First-principles data

## olivine-type Mg$_2$SiS$_4$
r2SCAN results
atomic volume: 20.0 Å3/atom

## InZr$_2$Sc (P4/mmm, tetragonal)
r2SCAN results
atomic volume: 22.5 Å3/atom

## Sn$_2$Be$_2$As$_3$P (C2, monoclinic)
r²SCAN+rVV10 results
atomic volume: 21.4 Å3/atom

## GaSc (Pm-3m, cubic)
r2SCAN results
atomic volume: 18.6 Å3/atom
lab value: GaSc (Cmcm): volume 19.98 Å³/atom (diffraction)